Computed values

Calculations on Y5SiSe5 (100) in C2/m, no. 12 (12.1 Å film) with HISS yield a calculated band gap Eg of 0.00 eV.

Calculations on BeCd2SeTe2 in Imm2 with WC yield a calculated band gap Eg of 0.74 eV.

Calculations on the (110) surface of Pd2AuAg2In2 in C2/m (11.3 Å film) with HSE03 yield a calculated band gap Eg of 0.00 eV.

With DFT-r2SCAN, we obtain for CaYAgS3 in P21/m a calculated band gap Eg of 1.35 eV.

With DFT-HSE06, we obtain for a (101)-oriented film of Ta3WRu2 (about 9 Å thick ({310} on the underlying cubic axes), with Co for the outermost Ru) a calculated band gap Eg of 0.00 eV.

With DFT-r2SCAN, we obtain for Sr4BiSbBr2 in P2_1/m, no. 11 a calculated band gap Eg of 1.14 eV.

With DFT-r2SCAN, we obtain for ScNi2B2C (100) in I4/mmm, no. 139 (5.0 Å film) a calculated band gap Eg of 0.00 eV. Experimentally, bulk ScNi2B2C (I4/mmm) has a band gap of 0 eV (a metal, no gap).

Calculations on KZnP (11-20) in P-6m2, no. 187 (6.0 Å film) with DFT-HSE06 yield a calculated band gap Eg of 1.62 eV.

Calculations on Cu2HgGeS4 in Fmm2, no. 42 with B3LYP yield a calculated band gap Eg of 1.55 eV. As measured, Cu2HgGeS4 (high-temperature orthorhombic, Pmn21) has a band gap of 1.6 eV.

Calculations on PtCu (001) in I4_1/amd, no. 141 (9.5 Å film) with WC yield a calculated band gap Eg of 0.00 eV.

With PBEsol+DMFT, we obtain for BaMnPF (100) in P4/nmm, no. 129 (7.9 Å film) a calculated band gap Eg of 0.91 eV.

With DFT-HSE06, we obtain for ZrSc3Ir6In4 in Pm, no. 6 a calculated band gap Eg of 0.00 eV.

Calculations on MgZn3S3Se (11-20) in P3m1, no. 156 (5.8 Å film) with DFT-HSE06 yield a calculated band gap Eg of 3.62 eV.

With DFT-HSE06, we obtain for RaI4 in P-1, no. 2 a calculated band gap Eg of 2.42 eV.

Calculations on the (001) surface of Na5BrI4 in I4/mmm (15.8 Å film) with DFT-r2SCAN yield a calculated band gap Eg of 4.52 eV.

Calculations on TiTaNbRh in F-43m with DFT-r2SCAN yield a calculated band gap Eg of 0.00 eV.

Calculations on Ti2NiSi2 in P4/mbm, no. 127 with DFT (LDA) yield a calculated band gap Eg of 0.00 eV.

Calculations on the (010) surface of Au3Sb2 in Ibam (22.7 Å film) with DFT-PBEsol yield a calculated band gap Eg of 0.00 eV.

Calculations on YScPd (001) in Pnma, no. 62 (8.3 Å film) with DFT-HSE06 yield a calculated band gap Eg of 0.00 eV.

With HISS, we obtain for Cs2Se (010) in Fdd2, no. 43 (9.6 Å film) a calculated band gap Eg of 2.52 eV.

With HISS, we obtain for CuBSSe (010) in Cc, no. 9 (7.2 Å film) a calculated band gap Eg of 2.68 eV.

Calculations on Au4CuGa (010) in Cmmm, no. 65 (10.9 Å film) with vdW-DF3-opt2 yield a calculated band gap Eg of 0.00 eV.

With DFT-HSE06, we obtain for a (10-10) film of Pd2AuCuSn4 (about 11 Å thick) a calculated band gap Eg of 0.00 eV.

Calculations on a two-dimensional structure of 3R-InSe (1 layer) with r2SCAN+rVV10 yield a calculated band gap Eg of 1.95 eV. As measured, InSe (gamma, layered, R3m) has an optical gap of 1.9 eV (few layers, 2 layers, photoluminescence).